formula & space group & case & measured & theory & remark & result \\
\hline
orthorhombic Hf$_2$IrAl$_3$(110) & Ama2 & - & - & r2SCAN meta-GGA & - & electron work function 3.89 eV \\
MgBe3S4 & Pmn21 & - & - & r2SCAN+rVV10 & - & formation energy from the elements -1.29 eV/atom \\
trigonal SmBi$_8$ & P$\bar{3}$m1 & - & - & r2SCAN+rVV10 & 4f moments left out & net spin moment 0.00 μB per atom \\
cubic In$_6$HfS$_8$ & Fm$\bar{3}$m & - & - & r2SCAN+rVV10 & - & net spin moment 0.00 μB per atom \\
cubic AgAt & F$\bar{4}$3m & - & - & r2SCAN+rVV10 & - & elastic shear modulus 4 GPa; modulus of elasticity in tension 10 GPa \\
orthorhombic BeSiS$_3$ & C222$_1$ & - & - & rev-vdW-DF2 & - & formation energy from the elements -0.84 eV/atom \\
C14 Laves phase DyRe$_2$ & - & - & - & r2SCAN meta-GGA & - & elastic shear modulus 51 GPa; modulus of elasticity in tension 143 GPa \\
hexagonal Ta$_2$V$_3$Si(11$\bar{2}$2) & P6$_3$/mmc & - & - & r2SCAN meta-GGA & - & γ$_{surf}$ 2.69 J/m^2 \\
Cu3AgP8 & P21/c & - & - & r2SCAN meta-GGA & - & K$_0$ 91 GPa \\
orthorhombic SrSnO3 & Pnma & (100) surface & - & r2SCAN meta-GGA & - & γ$_{surf}$ 1.41 J/m^2 \\
CaGeO$_3$ wollastonite & P$\bar{1}$ & - & density = 3.75 g/cm³ (wollastonite type) & r2SCANh & - & computed smallest direct gap 5.36 eV; density 3.71 g/cm³; formation energy with respect to competing phases 10 meV atom⁻¹ \\
beta-GaO(OH) & Pmn21 & - & GaO(OH) (Pnma): band gap = 5.27 eV (film) & HSE06 hybrid DFT & - & computed band-gap energy 5.30 eV \\
monoclinic Hg$_2$MoO$_4$ & P2/c & - & - & HSE06 hybrid DFT & - & computed band-gap energy 3.66 eV \\
tetragonal Sn$_2$GeO$_6$ & P4$_2$/mnm & - & - & r2SCAN meta-GGA & - & elastic shear modulus 111 GPa; modulus of elasticity in tension 285 GPa \\
CaPrSiBr & R3m & - & - & r2SCAN+rVV10 & - & density 4.07 g/cm³; formation energy with respect to competing phases 117 meV atom⁻¹ \\
K2IrVO6 & Fm-3m & (210) surface & - & r2SCAN meta-GGA & - & γ$_{surf}$ 0.62 J/m^2 \\